[r²SCAN] CaZnGa4 (No. 63): calculated energy band gap = 0.00 eV
[the Bethe-Salpeter equation (on r2SCAN's bands)] KDySe4 (No. 125): BSE binding energy of the lowest singlet exciton = 0.257 eV, E(first non-dark singlet) − E(S1) = 0.000 meV
[r²SCAN] TiMo7 (No. 123): average interband ε2 from 800 to 2500 nm = 39.9, ⟨σ_abs⟩/V over the 700–1350 nm band for a small sphere in H₂O = 3.6 μm² per μm³, ⟨σ_abs⟩/V over the 400–700 nm band for a small sphere in H₂O = 9.9 μm² per μm³
[r²SCAN] BaZnGa (No. 187): hyperbolic bandwidth = 0.04 eV, C* value in CIELAB colour space = 13, CIELAB L* = 76, a* = 6, color coordinate b* = 11, minimum plasma energy over polarizations = 2.01 eV
[r2SCAN+rVV10] Au2SiTe2Se (No. 44): ΔHf = 0.02 eV per atom
[r²SCAN] LaBiAl2O6 (Imm2): total (electronic + ionic) dielectric constant = 55.2
[r2SCAN+rVV10, from the Fermi surface] NaSn3Se4 (I4/mmm): average plasma frequency ωp = 3.20 eV
[r²SCAN] Mn5C2 (No. 15), ISPIN = 1: volume per atom = 8.8 Å³/atom [experimental value: Mn5C2 (C2/c): volume 9.66 Å³/atom (298 K, diffraction)]
[r2SCAN+rVV10] NbW3 (No. 225): ΔHf = -0.06 eV per atom
[r2SCAN+rVV10] Sc4O (I41/amd): elastic shear modulus = 38 GPa, Young's modulus of elasticity = 98 GPa
[r²SCAN] Mg2RuSn (No. 194): volume per atom = 19.3 Å³/atom
[r2SCAN+rVV10, from the Fermi surface] Cs2TlMgBr6 (Fm-3m): average plasma frequency ωp = 1.61 eV
[r2SCAN with independent particles and HSE06's gap, at long wavelengths] ZnGaPS (No. 160): independent-particle birefringence Δn in the long-wavelength limit = 0.039, n(0) (IPA) = 2.62
[r²SCAN] Mg2Ge3O8 (C2/m): BTE-calculated LTC along the a axis at room temperature using r2SCAN = 14.44 W m⁻¹ K⁻¹, lattice thermal conductivity along the b axis at room temperature (BTE, r2SCAN) = 18.55 W m⁻¹ K⁻¹, lattice thermal conductivity along [001] at room temperature obtained by solving the BTE with r2SCAN force constants = 24.52 W m⁻¹ K⁻¹, phonon mean-free-path at a normalised accumulated thermal conductivity of 0.5 at room temperature (Peierls–Boltzmann equation, r²SCAN) = 82.9 nm, isotope-pure κph at room temperature, averaged over directions (BTE, r2SCAN) = 19.56 W m⁻¹ K⁻¹, Γ_4ph/Γ_total of heat-carrying phonons at room temperature (r2SCAN, BTE) = 2.6 %
[r²SCAN] Nb7Mo5 (No. 65): crystallographic density Dx = 9.25 g/cc, signed distance to the hull of all other phases (positive above) = 37 meV per atom, cohesive energy per atom = 6.16 eV per atom, density of states at the Fermi level = 0.70 per eV per atom
[r²SCAN] ordered Hf0.875Ti0.125O2 (No. 1): net magnetization = 0.00 μB/atom